Yb4Mg3Al (space group Im-3m) by r2SCAN meta-GGA -> largest atomic moment 0.12 μB, magnetisation 0.03 T, size of the spin polarisation at Fermi level 51 %, lead of parallel spins over the best other order 0.0 meV per magnetic atom
WTiBaN<sub>4</sub> (space group I-4, no. 82) by HSE06 hybrid DFT -> formation energy -1.01 eV per atom
GaCuMn<sub>2</sub> (space group P4/mmm, no. 123) by r2SCAN meta-GGA -> volume 13.7 Å³ per atom
Li<sub>5</sub>GeN<sub>3</sub> (space group Pmmn, no. 59) by r²SCAN+rVV10 -> net magnetic moment 0.00 μB per atom
Fe<sub>3</sub>Co<sub>3</sub>O<sub>8</sub> (space group Cm, no. 8) by r2SCAN meta-GGA -> density 5.53 g/cm³, energy above competing phases 32 meV/atom, cohesive energy 5.11 eV/atom
UO3 (space group P212121) by r²SCAN+rVV10 -> volume 13.2 Å³ per atom [observed: UO3 (Pm-3m): volume 17.82 Å³/atom (diffraction)]
NiSrBN (space group P4/nmm, no. 129) by DFT (PBE) -> volume 13.4 Å³ per atom
Sr<sub>2</sub>BN<sub>2</sub>Cl (space group Pnma, no. 62) by HSE06 hybrid DFT -> theoretical least direct gap 4.11 eV
Fe<sub>6</sub>Mn<sub>2</sub>C (space group Fm-3m, no. 225) by r2SCAN meta-GGA -> largest atomic moment 3.93 μB, magnetisation 0.27 T, size of the spin polarisation at Fermi level 48 %, lead of parallel spins over the best other order -16 meV per magnetic atom
VCu<sub>2</sub>LiSe<sub>4</sub> (space group Pma2, no. 28) by r²SCAN+rVV10 -> volume 22.2 Å³ per atom
LaSc3S6 (space group C2/m) by r2SCAN meta-GGA -> density 3.18 g/cm³, energy above competing phases 12 meV/atom, cohesive energy 5.66 eV/atom
moschelite (HgI) (space group I4/mmm) by vdW-DF3-opt2 -> theoretical band gap 1.11 eV [observed: band gap 2.37 eV (at 300 K, by optical absorption, on a single crystal)]
CsCuHfSe3 (space group Cmcm) by DFT (PBE) -> density 6.21 g/cm³, energy above competing phases -54 meV/atom, cohesive energy 4.21 eV/atom
niobium(II) oxide (space group Pm-3m, no. 221), double counting: following, kelvin: 600 by PBEsol+DMFT at 600 K -> magnetic ions' share of the states at the poorer edge of the gap by DMFT, taken as 0 if there is no gap or a wide band sets it 0.0 %
alpha-tungstia (space group P4/nmm, no. 129) by r2SCAN meta-GGA -> formation energy -2.30 eV per atom [observed: WO3 (P21/c): formation enthalpy -842.9 kJ/mol]
Re<sub>2</sub>TlNaO<sub>8</sub> (space group I-4, no. 82) by r2SCAN meta-GGA -> density 6.17 g/cm³, energy above competing phases 20 meV/atom, cohesive energy 5.22 eV/atom